Within PBE, rorisite (CaFCl) [P4/nmm] is found to have a volume of 17.7 Å³ per atom. When it is measured, the volume is 17.23 Å³/atom (diffraction).